rhombohedral Hg: calculated and measured properties

Volume: calculated: HSE 27.71 Å³/atom; vdW-DF-cx 24.24 Å³/atom; DFT-LDA 24.21 Å³/atom; r2SCAN+rVV10 24.91 Å³/atom; r²SCAN 26.86 Å³/atom; SevenNet-l3i5 (machine-learned potential) 32.12 Å³/atom; GGA-PBEsol 23.66 Å³/atom; HSE03 27.85 Å³/atom | expt.: 23.35 Å³/atom (diffraction)
Band gap: calculated: HSEsol 0.00 eV; r2SCAN+rVV10 0.00 eV; vdW-DF-cx 0.00 eV; r²SCAN 0.00 eV; GGA-PBEsol 0.00 eV; DFT-LDA 0.00 eV; HSE 0.00 eV; HSE03 0.00 eV | expt.: 0 eV (solid, a metal, no gap)
Density: calculated: GGA-PBEsol 13.28 g/cm³; r2SCAN+rVV10 13.37 g/cm³; vdW-DF-cx 13.74 g/cm³ | expt.: 14.193 g/cm³ (solid, solid at melting point); 14.19 g/cm³ (solid, frozen solid)